Computed values

Cu2FeSiTe4 (Fmm2) by SevenNet-0 (machine-learned potential) → bulk modulus 49 GPa
AlLaLi$_{2}$ (Fm$\bar{3}$m) by MACE-MPA-0 (machine-learned potential) → bulk modulus 51 GPa
NaCl-type SnSe by DFT-LDA → bulk modulus 61 GPa; vs experiment: SnSe (Pnma): bulk modulus 31 GPa (isothermal)
stannite-type ZnCu$_{2}$GeS$_{4}$ by PET-MAD-S 1.6 (machine-learned potential) → bulk modulus 76 GPa
HgPbSeTe (R3m) by SevenNet-0 (machine-learned potential) → bulk modulus 30 GPa
Nb$_{5}$ZrC$_{6}$ (C2/m) by MACE-MPA-0 (machine-learned potential) → bulk modulus 320 GPa
Ta3Mo3C4Si2 (P-3m1) by SevenNet-l3i5 (machine-learned potential) → bulk modulus 200 GPa
Ga$_{3}$P$_{2}$As (I$\bar{4}$m2) by PET-OMAD-S (machine-learned potential) → bulk modulus 73 GPa
AlAg (R$\bar{3}$m) by SevenNet-0 (machine-learned potential) → bulk modulus 95 GPa
Ge$_{2}$Si (P3m1) by GFN1-xTB (tight binding) → bulk modulus 74 GPa
Ag6InSn (P4/mmm) by PET-OMat-S (machine-learned potential) → bulk modulus 75 GPa
InScO$_{3}$ (R3c) by DFT (PBEsol) → bulk modulus 175 GPa
B2Te5 (I4/m) by DFT-LDA → bulk modulus 31 GPa
CdAg (Pm-3m), on the lattice of MgAg by DFT-LDA → bulk modulus 133 GPa
PbRb$_{2}$Cl$_{6}$ (Fm$\bar{3}$m) by SevenNet-0 (machine-learned potential) → bulk modulus 8 GPa
ordered In$_{0.25}$Ga$_{0.5}$Sc$_{0.25}$N (P$\bar{4}$2m) by SevenNet-0 (machine-learned potential) → bulk modulus 145 GPa